First-principles data

| formula | symmetry | case | theory | remark | result | lab value |
|---|---|---|---|---|---|---|
| MgZn2Sn5O8 | Pmm2 | - | HSE06 | - | mean electron effective mass 0.65 electron masses | - |
| Co2AgNi6Cu6 | Fmm2 | - | MACE-MPA-0 (machine-learned potential) | - | shear modulus (Hill average) 63.90 GPa; Young's modulus (Hill average) 169.0 GPa; highest zone-centre vibration of the computed cell 254.5 cm⁻¹; energy of mixing from CoNi2Cu2 and AgNi2Cu2 in the I4mm structure 22.71 meV/atom; Poisson's ratio (Hill average) 0.322; longitudinal speed of sound in a polycrystal 5.209 km/s | - |
| Be2CuGaTe4 | I-42m | I substituting for Te, 1 in 16 | HSE06 | - | theoretical widest gap near the Fermi level 1.186 eV; theoretical gap between filled and empty levels 0.000 eV | - |
| Cs2NaVI6 | P-3m1 | neutral interstitial Cs, cell size N_atoms = 30 | WC | - | density of states within about 0.4 eV of the Fermi level 0.388 states/eV per atom; spin polarisation near the Fermi level 99.31 %; net spin moment of the cell 7.001 μB; largest spin moment on one atom 2.326 μB | - |
| VW8Mo4 | R-3m | - | PBEsol | - | density of states within about 0.4 eV of the Fermi level 0.496 states/eV per atom; shear modulus (Hill average) 141.4 GPa; Young's modulus (Hill average) 366.9 GPa; elastic constant C11 480.2 GPa; elastic constant C12 207.3 GPa; elastic constant C13 216.2 GPa | - |
| Ca4GeTe3S2 | P1 | - | HSE06 | - | theoretical band gap 2.4 eV | - |
| TaNi | P4/nmm | - | HSE06 | - | bulk modulus 230 GPa | - |
| Mn2ZnGa | P4/mmm | Sn-on-Ga substitution, site fraction 1/8 | BEEF-vdW | doubtful: it includes the strain energy of another functional's geometry | substitution energy 0.9 eV | - |
| Sr2AlNbO6 | Fm-3m | Fe-on-Al substitution, site fraction 1/4 | PBEsol+DMFT | - | largest lasting moment of a d shell in the paramagnet 4.628 μB; largest instantaneous moment of a d shell 4.663 μB | - |
| Ti2PSb | P63/mmc | Sn-on-Sb substitution, site fraction 1/8 | HSE06 | - | substitution energy 0.9 eV | - |
| La2Ir3Ga | R-3m | neutral Ga-on-Ir antisite, 24-atom cell | r2SCAN | - | density of states within about 0.4 eV of the Fermi level 0.510 states/eV per atom | - |
| ScIr2In | P4/mmm | neutral Ir vacancy, cell size N_atoms = 32 | r2SCAN | - | mean outward shift of the defect site's first shell of neighbours -0.016 Å; largest shift of a host atom 0.060 Å | - |
| ScTi3In3 | P63/m | (0001) surface plane, 4.7 Å thin film | r2SCAN+SOC | doubtful: it includes the strain energy of another functional's geometry | surface energy 1.2 J/m² | - |
| Hf2ZrIn3 | Cmmm | - | WC | - | theoretical band gap 0.0 eV | - |
| W2SO5 | P4mm | - | HSE06 | - | volume 19 Å³ per atom | - |
| SrHfP2 | R3m | (11-20) surface plane, 5.7 Å thin film | r2SCAN | - | electron affinity 3.4 eV | - |
| HfTaSnS6 | P3m1 | I-on-S substitution (site 3 of 6), site fraction 1/24 | HSE06+D3(BJ) | - | density of states within about 0.4 eV of the Fermi level 0.254 states/eV per atom | - |
| D019 Ti3Sn | P63/mmc | - | HSEsol | - | theoretical band gap 0.0 eV | - |
| Pt4Pd3Sb | I4/mmm | (100) surface, 7.9 Å film | r2SCAN | - | surface energy 1.6 J/m² | - |
| Li2ZrO3 | Cmmm | (010) surface plane, 4.7 Å thin film | HSE06 | - | theoretical smallest direct gap 5.789 eV | bulk Li2ZrO3 (C2/c): smallest direct gap = 5.5 eV (powder, UV-vis diffuse reflectance) |
| HfTiSnS6 | R3 | two-dimensional (2D) nanosheet, 2 monolayers | rVV10 | - | mean electron effective mass 0.58 electron masses | - |
| Cs2AgCuBr6 | I4/mmm | (100) surface plane, 3.7 Å thin film | PBEsol | - | surface energy 0.2 J/m² | - |
| AgSb2F12 | P-1 | sheet, 2 layers | HSEsol+SOC | - | theoretical band gap 0.0 eV | - |
| Ca5Zn2Al | Fmmm | Sn-on-Zn substitution, site fraction 1/8 | PBEsol | - | density of states within about 0.4 eV of the Fermi level 0.867 states/eV per atom | - |